Simulation summary

Formula	Symmetry	Case	Functional	Remark	Result	experimental value
HfTi3O8 (hafnium titanium oxide)	#3	+1% uniaxial strain along [001]	GGA-PBEsol	-	calculated E_g (direct) 2.726 eV	-
C40 WSi2	-	+2% biaxial strain in the (11-20) plane	r²SCAN	-	calculated E_gap 0.2 eV	WSi2 (hexagonal, P6222): band gap 0.4 eV (film, resistivity vs temperature)
AlCNi3	#221	+3% uniaxial strain along [110]	PET-OMAD-S (machine-learned potential)	-	average volume per atom 10 A^3/atom	-
intermetallic HfWGa6	#12	-	GGA-PBE	-	density ρ 9.886 g cm⁻³; average distance from each atom to its closest neighbor 2.709 Å; lattice parameter a 9.609 Å; b 3.864 Å; c lattice constant 7.695 Å; β angle of the conventional unit cell 113.4 deg	-
Na3Co3TeO8	#12	-	PBE+U	-	largest local magnetic moment (spin contribution) 3.020 Bohr magnetons	-
SrTiO3 (strontium titanium oxide)	#99	+1.6% biaxial strain in the (001) plane	r²SCAN	-	strain energy per atom 6.921 meV/atom; mean in-plane stress σ_∥ (positive = tensile) 5.618 GPa	-
TaSi3C2Ge2	#156	-	PET-MAD-S 1.6 (machine-learned potential)	-	C44 43.19 GPa	-
tetragonal PbTiO3	-	+2% biaxial strain in the (001) plane	r2SCANh	-	calculated E_gap 3.0 eV	-
NaTiO2 (sodium titanium oxide)	#160	-	GGA-PBEsol	-	average volume per atom 10 A^3/atom	-
WMoSeTe3	P3m1	-2.4% biaxial strain in the (0001) plane	rev-vdW-DF2	-	ε_zz (z normal to the (0001) plane) 1.199 %	-
CdNi3O4 (cadmium nickel oxide)	#1	-	r²SCAN	-	magnetic moment per atom 0.1 Bohr magnetons per atom	-
intermetallic MnNi	#38	+3% uniaxial strain along [010], other dimensions held	GGA-PBEsol	doubtful	longitudinal stress in uniaxial tension (+) or compression (−) 5.869 GPa	-
Cd2ZrSiO6	#225	on the lattice of Cd2TiSiO6	GGA-PBEsol	-	average distance from each atom to its closest neighbor 1.923 Å; ⟨d_NN⟩ (Zr site, 6-fold coordination) 1.984 Å	-
Fe2Rh3In	P-3m1	-0.5% biaxial strain in the (11-20) plane	PET-OMat-S (machine-learned potential)	-	strain energy per atom 0.636 meV/atom; mean in-plane stress σ_∥ (positive = tensile) -1.398 GPa	-
intermetallic Mn2Ir3Au3	#115	-	GGA-PBEsol	-	magnetic moment per atom 0.9 Bohr magnetons per atom	-
B1 PbSe	-	-	SevenNet-l3i5 (machine-learned potential)	-	Voigt–Reuss–Hill shear modulus 21.41 GPa; Hill-averaged Young's modulus 55.59 GPa; C11 102.1 GPa; C12 17.73 GPa; C44 13.10 GPa; Hill-averaged Poisson ratio 0.298	shear modulus 26.2 GPa (isotropic average of measured elastic constants), Young's modulus 65.2 GPa (rock salt, ultrasonic sound velocity), C11 123.7 GPa (300 K), C12 19.8 GPa (rock salt, 195.8 K), C44 15.91 GPa (298 K), Poisson's ratio 0.28